DFT-PBEsol run on Cu3Ti-type SnCu₃, (001) biaxial strain, ε = +1.2% finished: lattice parameter a = 4.315 angstrom, b-axis length = 5.509 angstrom, c-axis lattice parameter = 4.700 angstrom, mass density = 9.194 g/cm^3, average nearest-neighbour interatomic distance = 2.603 angstrom, d_min(Sn–first shell) = 2.705 angstrom; vs experiment: SnCu3 (Pmmn): a = 4.32, b = 5.49, c = 4.74 Å (diffraction, on the paper's own axes); unstrained SnCu3 (orthorhombic Cu3Ti type, Pmmn): density 8.9 g/cm³